α-germanium selenide by rev-vdW-DF2 -> lattice parameter along the a axis 11.13 angstrom, b-axis length 3.905 angstrom, lattice parameter c 4.350 angstrom, mass density 5.328 g/cc, average nearest-neighbor distance ⟨d$_{NN}$⟩ 2.576 angstrom, avg. interlayer spacing 5.563 angstrom; vs expt.: a = 10.818, b = 3.833, c = 4.388 Å (powder XRD, on the paper's own axes), density 5.52 g/cm³ (orthorhombic)